Computed values

## hexagonal CrH (P63/mmc)
r2SCAN results
energy required to separate the solid into free neutral atoms: 2.87 eV/atom

## L12 TaRh3
r²SCAN+D4 results
ΔEf: -0.64 eV/atom

## Mn2Al3Si3O11(OH)3 (P21/m)
r²SCAN0 results
aggregate shear modulus: 89.1 GPa
polycrystalline elastic modulus E: 223 GPa
isotropic Poisson ratio ν: 0.254
elastic modulus C11: 243 GPa
elastic modulus C12: 97.9 GPa
elastic modulus C13: 89.8 GPa

## nitrate of potash phase II
HSE06 results
calculated VBM–CBM gap: 5.12 eV

## Na2Zn3(SeO3)4 (C2/c), on the r2SCAN structure
HSE06 with spin-orbit coupling results
calculated smallest direct band-gap energy Eg,dir: 5.24 eV

## monoclinic gallium monotelluride, geometry optimized at the r²SCAN+rVV10 level
an optimally tuned hybrid with spin-orbit coupling results
calculated VBM–CBM gap: 1.83 eV
measured: band gap 1.66 eV (layered, 300 K)

## Tl4Nb2S11 (P-1, #2)
r²SCAN-L results
ΔEf: -0.68 eV/atom

## spinel ZnCr2S4 (Fd-3m)
r²SCAN+rVV10 results
elastic modulus C33: 147 GPa
elastic modulus C44: 56.1 GPa
elastic modulus C66: 56.1 GPa

## berthierite (FeSb2S4)
HSE06 results
remark: in its own antiferromagnetic order
net spin moment: 0.00 Bohr magnetons per atom

## L21 Co2FeSi
PBE results
Co spin moment: 1.37 Bohr magnetons
measured: ordered moment 1.2 μB (L2_1 full Heusler, for Co, 300 K, XMCD at L2)

## Li2ZnGe (F-43m, #216), based on the r2SCAN crystal structure
evGW0 results
calculated VBM–CBM gap: 0.44 eV

## CsLu7S11 (Cmce)
HSEsol results
lattice constant a: 15.199 Å
cell length b: 13.287 Å
unit-cell parameter c: 18.666 Å
measured: a = 15.228, b = 13.357, c = 18.777 Å (293 K, diffraction, on the paper's own axes)

## delafossite palladium cobalt oxide (R-3m, #166)
HSEsol results
elastic modulus C33: 701 GPa
elastic modulus C44: 69.9 GPa
elastic modulus C66: 119 GPa

## zinc-blende gallium monoarsenide (F-43m, #216)
MS2 results
bulk modulus K: 70 GPa
measured: bulk modulus 78.4 GPa (zincblende)

## tiemannite (mercury(II) selenide)
r²SCANh results
elastic modulus C33: 62.5 GPa
elastic modulus C44: 22.2 GPa
elastic modulus C66: 22.2 GPa
measured: C44 23 GPa (single crystal)

## titanium(III) oxide chloride (Pmmn, #59)
PBE results
net spin moment: 0.00 Bohr magnetons per atom

## uranium trisilicide (Pm-3m, #221)
revPBE results
ΔEf: -0.37 eV/atom
measured: formation enthalpy -31.6 kcal/mol, or -0.343 eV/atom (298 K)

## 1T-ZrS2 (P-3m1), on the r2SCAN+rVV10 structure
r²SCAN0 results
calculated VBM–CBM gap: 2.57 eV
measured: band gap 1.7 eV (1T)

## NaNO2 (Imm2)
revPBE+D3 results
remark: the highest polar mode's
frequency of the q = 0 transverse optical mode: 1313 1/cm

## Ba4Cu3Ge20 (Pm-3n)
vdW-DF3-opt2 results
ΔEf: -0.32 eV/atom

## defect chalcopyrite CdGa2S4 (I-4)
r²SCAN+rVV10 results
energy required to separate the solid into free neutral atoms: 3.66 eV/atom

## CdSiO3 (P21/c)
optB86b-vdW results
cell volume per atom: 12.9 Å^3/atom
measured: volume 12.62 Å³/atom (293 K, diffraction)

## dimercury sulfate (P2/c, #13)
r2SCAN results
cell volume per atom: 16.9 Å^3/atom
measured: volume 16.61 Å³/atom (diffraction)

## jamesonite (Pb4FeSb6S14)
rev-vdW-DF2 results
Fe spin moment: 0.00 Bohr magnetons